{"formula": "8H-SiC", "case": "-1.5% biaxial strain in the (0001) plane", "xc": "DFT-PBE", "length of lattice vector a [Å]": 3.054, "lattice parameter c [Å]": 20.34, "ρ [g/cm³]": 3.243, "average nearest-neighbour interatomic distance [Å]": 1.877, "smallest first-neighbour distance of carbon [Å]": 1.876, "largest C–ligand distance in the first coordination shell [Å]": 1.902, "expt.": "unstrained SiC (8-layer polytype, P63mc): a = 3.079, c = 20.146 Å (diffraction); unstrained SiC (phase not stated): density = 3200 kg/m³, or 3.2 g/cm³ (filament)"}
{"formula": "orthorhombic CuAgS", "sg": "Pnma", "case": "+1.5% uniaxial strain along [010]", "xc": "DFT-PBE", "length of lattice vector a [Å]": 8.316, "lattice parameter b [Å]": 4.085, "lattice parameter c [Å]": 6.591, "ρ [g/cm³]": 6.036, "average nearest-neighbour interatomic distance [Å]": 2.337, "smallest first-neighbour distance of copper [Å]": 2.267, "expt.": "unstrained CuAgS (stromeyerite, Cmcm): density = 6.26 g/cm³ (calculated from X-ray cell)"}
{"formula": "orthorhombic PtIrGe₂", "sg": "Pmn2₁", "case": "at 12 GPa", "xc": "DFT (r2SCAN)", "length of lattice vector a [Å]": 3.601, "lattice parameter b [Å]": 5.482, "lattice parameter c [Å]": 6.099, "ρ [g/cm³]": 14.69, "average nearest-neighbour interatomic distance [Å]": 2.443, "smallest first-neighbour distance of iridium [Å]": 2.452}
{"formula": "cubic Sn₂Bi₂O₇", "xc": "DFT-PBEsol", "length of lattice vector a [Å]": 10.63, "ρ [g/cm³]": 8.490, "average nearest-neighbour interatomic distance [Å]": 2.135, "smallest first-neighbour distance of tin [Å]": 2.073, "largest Sn–ligand distance in the first coordination shell [Å]": 2.073}
{"formula": "monoclinic Sn₂Ge₃Si₃", "sg": "Cm", "case": "-0.5% uniaxial strain along [100]", "xc": "DFT-PBE", "length of lattice vector a [Å]": 13.68, "lattice parameter b [Å]": 4.155, "lattice parameter c [Å]": 7.210, "ρ [g/cm³]": 4.434, "average nearest-neighbour interatomic distance [Å]": 2.477, "smallest first-neighbour distance of germanium [Å]": 2.388}
{"formula": "rhombohedral AlIn₂Sc₄N₇", "sg": "R3m", "case": "-1.5% uniaxial strain along [0001]", "xc": "DFT-PBE", "length of lattice vector a [Å]": 3.212, "lattice parameter c [Å]": 53.70, "ρ [g/cm³]": 5.548, "average nearest-neighbour interatomic distance [Å]": 2.230, "smallest first-neighbour distance of aluminum [Å]": 2.146, "largest Al–ligand distance in the first coordination shell [Å]": 2.164}
{"formula": "monoclinic CrCo₂CuO₄", "sg": "C2/m", "case": "+0.5% biaxial strain in the (001) plane", "xc": "DFT-PBEsol", "length of lattice vector a [Å]": 11.53, "lattice parameter b [Å]": 2.862, "lattice parameter c [Å]": 4.901, "ρ [g/cm³]": 6.177, "average nearest-neighbour interatomic distance [Å]": 1.887, "smallest first-neighbour distance of chromium [Å]": 1.886}
{"formula": "rhombohedral WVCN", "sg": "R3m", "xc": "DFT (r2SCAN)", "length of lattice vector a [Å]": 3.028, "lattice parameter c [Å]": 14.82, "ρ [g/cm³]": 11.04, "average nearest-neighbour interatomic distance [Å]": 2.065, "smallest first-neighbour distance of tungsten [Å]": 2.140, "largest W–ligand distance in the first coordination shell [Å]": 2.170}